First-principles data

Bi2Mg2Ba (P-3m1) / r2SCAN+rVV10 / energy of formation -0.79 eV/atom
Cu2TlTe2 (I4/mmm) / r2SCAN / least plasma energy over polarisations 1.76 eV / share of sunlight that a flat surface absorbs 58 % / plasmonic quality −ε1/ε2 at 350 nm 0.12 / reflectance at 350 nm 46 % / transmittance of daylight through a film 10 nm thick 44 % / contrast of the reflectance between polarisations at 350 nm 16 points
TaKH3 (Pm-3m) / r2SCAN / volume 12.6 Å³/atom
BaS3 (P-42_1m) / HSE06 / calculated band gap 2.48 eV; vs experiment: BaS3 (P-421m): band gap 2.51 eV (nanostructure, diffuse reflectance)
Pt2KSe3 (R-3m) / r2SCAN / calculated band gap 1.11 eV
CuY2Si3 (Imm2) / PBEsol / net moment 0.00 μB/atom
AlAgGe (Ima2) / r2SCAN / density 6.42 g/cm³ / energy above competing phases 281 meV/atom / cohesive energy 3.19 eV/atom / states at Fermi level 0.38 per eV per atom
wurtzite ZnO / r2SCAN / static permittivity 9.1; vs experiment: static permittivity 9 (wurtzite)
LaPt3Si (P4mm) / r2SCAN / logarithmic mean energy of the phonons that couple in r2SCAN 11.6 meV / London penetration depth without defects in r2SCAN 56 nm / coherence length without defects in r2SCAN 255 nm / spread of the superconducting gap over the Fermi surface in r2SCAN 41 % / product of λ and the phonons' mean square energy 171 meV²
Rh2P (Fm-3m) / PBEsol / mean linear thermal expansion at 300 K in the full quasi-harmonic approximation by PBEsol 7.5 10⁻⁶/K / share of the other modes' expansion at 300 K that stiffening modes cancel, by PBEsol 0.0 %
BiPdBa2S (P6_3/mmc) / r2SCAN / volume 32.6 Å³/atom
Al2IrZr3Hf3 (P-62m) / r2SCAN, Reuss's bound at 300 K / Reuss bulk modulus at 300 K by r2SCAN 115.4 GPa